DFT results

[r²SCAN+rVV10] Pd3AlPb2Br2 in Imm2 (remark: doubtful: the k-mesh, or the interpolation on it, may be too coarse): density of electronic states g(E) within roughly 0.2 eV on either side of the Fermi level = 0.338 states/eV per atom
[WC] hcp Sn, at 4.5 GPa: volume per atom = 24.5 Å³/atom [experimental value: Sn (I41/amd) at ambient pressure: volume 27.06 Å³/atom (298 K, diffraction)]
[r²SCAN] ordered Hf0.5Ti0.5Si in P21/m, -1.2% biaxial strain in the (001) plane: lattice parameter along the a axis = 5.058 Å, cell parameter along the b axis = 3.653 Å, unit-cell parameter c = 6.789 Å, ρ = 7.481 g cm⁻³, mean nearest-neighbor separation = 2.504 Å, minimum first-shell distance around Hf = 2.620 Å
[GGA-PBE] ordered In0.5Ga1.5O3 in Cm: volume per atom = 11.9 Å³/atom